First-principles data

r²SCAN predicts that LaBSe3 (space group P21/c) has an average partial charge on lanthanum by Bader partitioning of 1.87 e, an average partial charge on boron by Bader partitioning of 0.64 e and an average partial charge on selenium by Bader partitioning of -0.84 e.
r²SCAN predicts that CaCoGa5 (space group P4/mmm) has a volume of 17.1 A^3/atom.
r²SCAN gives La₄Rh₃ (space group I4̄3d) a volume of 25.9 A^3/atom. When it is measured, the volume is 25.70 Å³/atom (diffraction).
r²SCAN gives Co₂Ni₇ (space group P3̄1m) a L* of 85, a CIELAB a* of 1, a b* value of -1 and a C* of 2.